First-principles data

Formula	Space group	System	Theory	Remark	Result	measured
tin(IV) oxide (SnO$_2$)	No. 154	(0001) surface, film 10.4 angstroms in thickness	HSEsol	-	calculated band gap 3.32 eV	bulk SnO2 (rutile, P42/mnm): band gap 3.8 eV (powder, UV-vis-NIR diffuse reflectance)
TiNbN$_2$	No. 187	$\mathrm{Nb_{Ti}}^{0}$ center, 36-atom supercell, referenced to the pure elements	DFT-LDA	doubtful: it includes the strain energy of another functional's geometry	defect formation energy 0.90 eV	-
ZrSnS$_4$	No. 164	$\mathrm{As_{S}}$ center (site 2 of 4), substituted fraction x = 1/24	PBE+D3(BJ)	doubtful: the moment doesn't fit the electron count, so bands are partly filled on this k-mesh	net magnetic moment of the simulation cell (spin only) 0.755 μB; maximum local spin moment 0.157 μB	-
α-cristobalite SiO2	P41212	(100) surface, 7.5 Å film	SCAN	-	ionisation energy 8.46 eV	SiO2 (amorphous): ionisation energy 9.4 eV
manganese(II) pyrovanadate (Mn$_2$V$_2$O$_7$)	No. 12	-	DFT-LDA	-	net magnetization 0.91 Bohr magnetons per atom	-
NaBiH$_6$	No. 148	$\mathrm{Sn_{Bi}}$ center, substituted fraction x = 1/4	PBE+D3	-	near-Fermi-level density of states (DOS, window half-width ≈ 0.4 eV) 0.164 states/eV per atom	-
ordered Hg$_{0.5}$Zn$_{0.5}$S(10-10)	No. 186	film 6.8 angstroms in thickness	DFT (PBEsol)	-	E$_{vac}$ − E$_{CBM}$ 4.58 eV	-
ordered In$_{0.4}$Ga$_{0.6}$Sb(100)	No. 44	film 4.4 angstroms in thickness	WC	-	ionisation energy 4.74 eV	-
barium dichloride (BaCl$_2$)	-	(10-10)-cut slab, thickness: approx. 14 Å	HSE06@PBE	-	E$_{vac}$ − E$_{CBM}$ 1.79 eV	-
Cd$_4$Zn$_4$S$_6$TeSe	No. 42	-	Stillinger-Weber (force field)	-	Voigt–Reuss–Hill shear modulus 32.23 GPa; Hill-averaged Young's modulus 83.72 GPa; highest zone-center phonon frequency of the computed cell 437.1 cm⁻¹; mixing energy relative to Cd$_2$Zn$_2$S$_3$Se and Cd$_2$Zn$_2$S$_3$Te in the Pmm2 structure 3.938 meV/atom	-
monoclinic ZrO2	P21/c	-	DFT (PBE)	-	minimum atomic pair distance r$_{min}$ 2.057 Å	-
CrB-type YGe	-	-	DFT (PBE)	-	formation energy per atom -0.91 eV atom⁻¹	-
ordered Hf$_{0.8}$Ti$_{0.2}$S$_2$	No. 12	-	PET-OMAD-S+D3(BJ) (machine-learned potential)	without LO-TO splitting	top zone-centre optical mode 345 cm⁻¹	-
SnGe$_2$	No. 187	$\mathrm{Ge_{i}}^{0}$ center, 36-site supercell	DFT (PBE)	doubtful	net magnetic moment of the simulation cell (spin only) 0.371 μB; maximum local spin moment 0.027 μB	-
NaMoO2	R-3m	(11-20) surface, 5.7 Å film	DFT (PBE)	doubtful: it includes the strain energy of another functional's geometry	γ$_{surf}$ 0.72 J/m^2	-
KPt2S3	R-3m	neutral K vacancy, 24-atom cell	WC	-	calculated max. energy gap near E$_F$ 1.216 eV; calculated energy of the lowest unoccupied state relative to the highest occupied state 0.000 eV	-
sodium cuprate(III) (NaCuO$_2$)	No. 12	(010) surface, film 5.5 angstroms in thickness	PET-MAD-S 1.6+D3(BJ) (machine-learned potential)	-	γ$_{surf}$ 2.39 J/m^2	-
hafnium(IV) selenide (HfSe$_2$)	No. 164	$\mathrm{Zr_{Hf}}$ center, 1-in-9 doping, with -1.5% equibiaxial strain parallel to (0001)	PBE+D3(BJ)	-	lattice parameter a 3.660 Å; cell parameter along the c axis 6.111 Å; average distance from the impurity site to the 6 nearest atoms 2.673 Å; volume change per atom -0.040 %	-
ordered Ta$_{0.125}$Nb$_{0.875}$N	No. 42	$\mathrm{V_{N}}^{0}$ center (site 3 of 3), 32-site supercell	r2SCAN meta-GGA	doubtful	near-Fermi-level density of states (DOS, window half-width ≈ 0.4 eV) 0.199 states/eV per atom	-
PtTe2	-	sheet	rSCAN	-	E$_{vac}$ − E$_{CBM}$ 4.16 eV	-
PbSb$_2$Te$_4$	-	free-standing 2D crystal	MS2	-	E$_{vac}$ − E$_{CBM}$ 4.27 eV	-
tungsten hemiboride (W$_2$B)	No. 140	-	DFT-LDA	-	near-Fermi-level density of states (DOS, window half-width ≈ 0.4 eV) 0.548 states/eV per atom	-
In$_3$Al$_3$As$_2$Sb$_4$	No. 8	-	PET-OMat-S (machine-learned potential)	-	volume 30.9 Å³ per atom	-
MgCuSn	No. 216	$\mathrm{Al_{Mg}}$ center, substituted fraction x = 1/8	DFT-LDA	doubtful: it includes the strain energy of another functional's geometry	substitution energy E$_{sub}$ 0.20 eV	-
NaLiTa2O6	R3	-	SevenNet-0 (machine-learned potential)	-	formation energy per atom -2.68 eV atom⁻¹	-
Sn$_2$CdSeTe$_2$(010)	No. 11	film 6.6 angstroms in thickness	DFT-LDA	doubtful: it includes the strain energy of another functional's geometry	γ$_{surf}$ 0.46 J/m^2	-
InPb4Te5	I4/mmm	(110) surface, 9.6 Å film	DFT (PBEsol)	-	near-Fermi-level density of states (DOS, window half-width ≈ 0.2 eV) 0.214 states/eV per atom	-
rock-salt ScS	Fm-3m	(110) surface, 7.3 Å film	DFT (PBEsol)	-	average nearest-neighbor distance 2.510 Å; film thickness (nucleus to nucleus) 5.667 Å; minimum atomic pair distance r$_{min}$ 2.434 Å	-
orthorhombic copper germanium selenide(010)	No. 44	film 17.8 angstroms in thickness	DFT-LDA	doubtful	near-Fermi-level density of states (DOS, window half-width ≈ 0.2 eV) 0.157 states/eV per atom	-
B$_2$Al$_2$P$_3$Sb	No. 38	-	r2SCAN meta-GGA	-	lattice parameter a 3.644 Å; cell length b 7.188 Å; cell parameter along the c axis 10.78 Å; D$_{calc}$ 3.413 g/cm³; average nearest-neighbor distance 2.161 Å; Sb–neighbour distance averaged over the 4 closest atoms 2.380 Å	-
ordered Si$_{0.5}$Sn$_{0.5}$(001)	No. 51	6.0-Å-thick slab passivated with hydrogen	DFT (PBE)	doubtful: it includes the strain energy of another functional's geometry	E$_{surf}$ with the bulk solid and H$_2$ molecules as reference states 0.703 J/m^2	-
ordered Ta$_{0.5}$Nb$_{0.5}$P	No. 7	-	HSE03	-	calculated band gap 0.00 eV	-